With DFT (PBE), we obtain for an ordered ZnS₀.₈Se₀.₂(112̄0) slab (R3m) (3.9 Å thick film) a theoretical E_gap of 2.73 eV.
With PBE+rVV10L, we obtain for a CuBiOTe(100) slab (P4/nmm) (6.0 Å thick film) a theoretical E_gap of 0.00 eV. When bulk CuBiOTe (P4/nmm) is measured, the band gap is 0.4 eV (optical measurement).
Calculations on RbKHgO₂ (Cmcm) with HSE06@PBE yield a theoretical E_gap of 3.66 eV.
Calculations on the (11-20) surface of Y2SSe2 (P-6m2) (6.6 Å film) with HSE06@PBE yield a theoretical E_gap of 1.36 eV.